formula	symmetry	case	theory	remark	result	measured
H4LiNa3	Pm-3m	-	PBEsol	-	enthalpy of formation -0.23 eV atom⁻¹	-
S2W	P63/mmc	2D sheet, 5-layer slab	LDA	-	electron affinity χ 4.38 eV	S2W (R3m): electron affinity 3.62 eV (film, 1 layer, inverse photoemission with UPS)
beta-Cu2P2O7	C2/m	-	PBE	-	electronic DOS in a window of about ±0.4 eV centered on the Fermi energy 0.136 states/eV per atom; electron spin polarization in an energy window around EF -12.79 %; largest local spin magnetic moment μ_spin 0.633 μ_B	-
zinc-blende GaSb	F-43m	(1 1 0) facet, 4.3 Å thick	PBE	-	calculated minimum direct band gap 1.298 eV	bulk GaSb (zinc blende, F-43m): band gap 0.81 eV (0 K, low-temperature photoluminescence)
MgTaNbO6	P-421m	-	PBEsol	-	mean atomic volume 11.4 Å3/atom	-
Bi-I	-	(10-11) facet, 11.1 Å thick	PBEsol	doubtful	workfunction 4.34 eV	Bi (R-3m): work function 4.22 eV (relatively uncertain, photoemission)
AlGa3Ti4	Pmmm	Sn at the Ga position (site 1 of 3), site fraction 1/12	PBEsol	-	energy of substitution 0.54 eV	-
rock-salt InN	Fm-3m	(110) surface, 11.7 Å film	revPBE	-	electronic DOS in a window of about ±0.2 eV centered on the Fermi energy 0.178 states/eV per atom	-
TaWS2Se2	P-6m2	As substituting for S, 12.5% As	vdW-DF-cx	-	electronic DOS in a window of about ±0.4 eV centered on the Fermi energy 0.403 states/eV per atom	-
Al3GaPAs3	Pm	-	PBEsol	-	avg. distance from Al to its 4 NNs 2.434 Å	-
akimotoite (MgSiO3)	R-3	(10-11) surface, 8.0 Å film	PBE0@PBE	-	calculated bandgap 5.58 eV	bulk MgSiO3 (enstatite, Pbca): band gap 8.8 eV (300 K, normal-incidence specular reflectance)
Al3AsP2	P3m1	(11-20) facet, 5.9 Å thick	PBE	-	specific surface energy 0.87 J/m^2	-
Al2BrClSe2	Pmm2	neutral Al vacancy (next to 2 Cl and 4 Se), -1.2% biaxial epitaxial strain on (001) (ordered-phase indexing), 24-atom simulation cell, elemental phases as reference	MACE-MPA-0+D3(BJ) (machine-learned potential)	-	formation energy 3.03 eV	-
fcc Al	-	(3 1 1) facet, 8.5 Å thick	WC	-	calculated bandgap 0.00 eV	bulk Al (Fm-3m): band gap 0 eV (a metal, no gap)
CoSi4Ti	Amm2	(0 1 0) facet, 6.9 Å thick	LDA	-	electronic DOS in a window of about ±0.2 eV centered on the Fermi energy 0.425 states/eV per atom	-
BN	P-6m2	2D sheet, 1 layer thick	rev-vdW-DF2	-	direction-averaged hole mass mh (harmonic mean) 0.644 mₑ	-